## Fe2 La1 P2 in I4/mmm, #139
DFT-r2SCAN results
mean atomic volume: 16.9 Å³ per atom

## Al1 F6 Mg1 Rb1 in Imma, #74
r2SCAN+rVV10 results
mean atomic volume: 13.6 Å³ per atom

## Ag1 Al1 La1 in I41md, #109
DFT-PBE results
mean atomic volume: 25.9 Å³ per atom

## Br2 K4 O1 in C2/m, #12
r2SCAN+rVV10 results
mean atomic volume: 29.9 Å³ per atom
lab value: Br2 K4 O1 (I4/mmm): volume = 31.25 Å³/atom (diffraction)

## As2 Ba1 Tl4 in Cmmm, #65
r2SCAN+rVV10 results
mean atomic volume: 29.5 Å³ per atom

## Li1 Mg2 Ru1 in Fm-3m, #225
DFT-r2SCAN results
mean atomic volume: 15.9 Å³ per atom

## La1 Ni2 in I4/mmm, #139
DFT-r2SCAN results
mean atomic volume: 18.5 Å³ per atom
lab value: La1 Ni2 (Fd-3m): volume = 16.56 Å³/atom (diffraction)

## GeSiON2 in Cm
DFT-r2SCAN results
mean atomic volume: 12.7 Å³ per atom